First-principles data

ordered Si0.5Sn0.5 [P63mc], +2% [1-100] uniaxial strain | r2SCAN | energy relative to the unstrained cell: 3.762 meV/atom | uniaxial stress, positive in tension: 2.225 GPa
Ta2O5 [I4/mmm] | HSE06@PBE | calculated band gap: 3.48 eV [experiment: Ta2O5 (Amm2): band gap 4.0 eV (powder, diffuse reflectance)]
AuInSn [F-43m], cell parameters taken from PtInSn | PBEsol | mean distance to the nearest neighbour: 2.773 Å | mean distance from the Au site to its 8 nearest neighbours: 2.773 Å
ordered BaS0.5Te0.5 [R-3m], under biaxial strain of -0.75% in the (0001) plane | PBEsol (remark: without LO-TO splitting) | highest zone-center phonon: 173 cm-1
Ta5N6 [P63/mcm], +2% biaxial strain in the (0001) plane | PET-MAD-S 1.6 (machine-learned potential) | energy relative to the unstrained cell: 12.99 meV/atom | mean in-plane stress, positive in tension: 9.120 GPa
Gd2O3 [P6/mmm] | PBEsol | magnetic moment: 2.80 μB/atom
RuNi3Si2 [P-3m1] | WC | density of states within about 0.2 eV of the Fermi level: 0.592 states/eV per atom
GaP | PET-OMAD-S (machine-learned potential) | shear modulus (Hill average): 44.99 GPa | Young's modulus (Hill average): 113.3 GPa | elastic constant C11: 118.9 GPa | elastic constant C12: 58.17 GPa | elastic constant C44: 58.54 GPa | Poisson's ratio (Hill average): 0.259 [experiment: shear modulus 56.5 GPa, Young's modulus 140 GPa, C11 141.2 GPa (cubic ZnS structure), C12 62.53 GPa (single crystal, 300 K), C44 70.3 GPa (cubic), Poisson's ratio 0.31 (single crystal)]
GeI2, sheet | PBEsol | mean distance to the nearest neighbour: 2.978 Å | height between the outermost atoms: 3.464 Å | lattice constant a: 4.196 Å | mean distance from the Ge site to its 6 nearest neighbours: 2.978 Å
ordered Mo0.5W0.5Te2 [P-3m1] | rev-vdW-DF2 | calculated band gap: 0.72 eV
Os2MgZn4Ga [R-3m] | PET-OMAD-S (machine-learned potential) | volume: 14.0 Å³/atom
NbSiO4 [Cmmm], under an applied pressure of 6 GPa | SevenNet-0 (machine-learned potential) | volume: 9.7 Å³/atom
Hf4PdCd [C2/m], -2% [010] uniaxial strain | SevenNet-l3i5 (machine-learned potential) | energy relative to the unstrained cell: 1.158 meV/atom | uniaxial stress, positive in tension: -0.868 GPa
ordered Nb0.75Ta0.25O2 [C222], under biaxial strain of -1% in the (100) plane | r2SCAN (remark: doubtful) | density of states within about 0.4 eV of the Fermi level: 0.181 states/eV per atom
HfNiSi [F-43m] | SevenNet-l3i5 (machine-learned potential) (remark: without LO-TO splitting) | highest zone-center phonon: 277 cm-1
MnGa2O4 [Fd-3m] | MACE-MPA-0+D3(BJ) (machine-learned potential) | bulk modulus: 169 GPa